Formula  Space group  System  experimental value  Theory  Remark  Result
SrNiP  P-6m2  -  -  HSE06  -  average volume per atom 19.8 Å³/atom
Ta  Im-3m  +2% uniaxial strain along [001], other dimensions held  -  r2SCAN  -  in-plane ρλ product 4.363 10⁻¹⁶ Ω m²; out-of-plane (c-axis) ρλ product 4.581 10⁻¹⁶ Ω m²; strain energy per atom 5.407 meV atom⁻¹; uniaxial stress (+ tensile, − compressive) 4.937 GPa
Cs2GeCl6 (cesium hexachlorogermanate)  #225  -  volume = 29.56 Å³/atom (diffraction)  r2SCAN  -  average volume per atom 30.7 Å³/atom
anatase titanium dioxide  #141  shear strain of +4.5% between the [100] and [001] directions  -  r2SCAN  -  strain energy per atom 3.657 meV atom⁻¹; τ 2.294 GPa
AgCu3Ba2O4  #12  -1% strain applied along the [010] axis  -  PBEsol  -  average volume per atom 16.4 Å³/atom
Ga3In4P7  #160  -  -  PBEsol  -  formation enthalpy -0.26 eV atom⁻¹
ScYGe2O7  #5  -  -  LDA  doubtful: it includes the strain energy of another functional's geometry  formation enthalpy -2.90 eV atom⁻¹
Ni2YMg2  #139  -  -  LDA  -  formation enthalpy -0.18 eV atom⁻¹
K3RbBeP2  R3m  -  -  SevenNet-l3i5+D3(BJ) (machine-learned potential)  -  average volume per atom 31.3 Å³/atom
K2AuBi  Cmcm  -  -  PBEsol  -  bulk modulus B0 17 GPa
SrCd4O5  #87  -  -  SOGGA  doubtful: it includes the strain energy of another functional's geometry  formation enthalpy -1.39 eV atom⁻¹
AuCuTlRbI4  #5  -1% strain applied along the [100] axis  -  r2SCAN  -  lowest optical phonon frequency at Γ (imaginary shown as negative) 19.81 cm^-1
BiCaS2Br  #12  +2% isotropic strain within the (010) plane  -  GW (G0W0 from PBE)  -  computed bandgap energy 3.08 eV
Cd3Mg2S2Se3  #160  -  -  HSE06  -  computed bandgap energy 2.04 eV
B3P2N  #156  -  -  PET-OMAD-S (machine-learned potential)  -  bulk modulus B0 198 GPa
Lu2CS  #194  -  -  vdW-DF-cx  -  electronic DOS in a window of about ±0.2 eV centered on the Fermi energy 0.076 states/eV per atom
Sn3SSe2Te3  #156  -  -  LDA  -  computed bandgap energy 0.00 eV
Sn4Cu  #68  -2% strain applied along the [010] axis  -  PET-MAD-S 1.6 (machine-learned potential)  doubtful  strain energy per atom 2.655 meV atom⁻¹; uniaxial stress (+ tensile, − compressive) -1.686 GPa
CoZr2As4  #115  -  -  HSE06  -  lowest optical phonon frequency at Γ (imaginary shown as negative) 94.18 cm^-1
SnPb3SeTe3  #123  +2% isotropic strain within the (001) plane  -  PBEsol  -  lowest optical phonon frequency at Γ (imaginary shown as negative) -50.87 cm^-1
TiTa2CN2  P-3m1  -  -  r²SCAN+SOC  -  electronic DOS in a window of about ±0.2 eV centered on the Fermi energy 0.426 states/eV per atom
MoB (molybdenum monoboride)  #141  shear strain of +0.75% between the [110] and [001] directions  -  r2SCAN  -  electronic DOS in a window of about ±0.2 eV centered on the Fermi energy 0.320 states/eV per atom; strain energy per atom 0.409 meV atom⁻¹; τ 1.697 GPa
Zn2Mg3Se2Te3  #44  lattice fixed to that of Cd3Zn2Se2Te3  -  HSE12s  -  computed bandgap energy 2.51 eV
InY3N  #221  +2.25% isotropic strain within the (001) plane  -  HSE06  without LO-TO splitting  highest optical phonon frequency at Γ 424 cm^-1
Zr3V3C5N  P4/mmm  -  -  r²SCAN+D3(BJ)  doubtful  spin polarisation near the Fermi level 35.49 %
Sn3Ba2O8  #12  -0.75% isotropic strain within the (001) plane  -  r2SCAN  -  strain energy per atom 0.764 meV atom⁻¹; direction-averaged in-plane stress σip (positive for tension) -1.011 GPa
InNaGeO4  #82  -  -  evGW0@r²SCAN  -  computed smallest valence-to-conduction band gap at the same k-point 5.327 eV
Mg2CaP2O8  #147  -  -  r²SCAN+D4  doubtful  directional harmonic mean hole mass ⟨1/mh*⟩⁻¹ 4.045 m₀
AuRuHf2  #225  -  -  optB88-vdW  -  formation enthalpy -0.55 eV atom⁻¹
TlNb8  #69  lattice fixed to that of Nb8Al  -  mBEEF  -  electronic DOS in a window of about ±0.2 eV centered on the Fermi energy 0.859 states/eV per atom
TiCu4Te2S2  #42  -  -  BLYP  -  formation enthalpy -0.48 eV atom⁻¹
NbP (niobium phosphide)  #62  -  -  PBEsol  -  average volume per atom 15.9 Å³/atom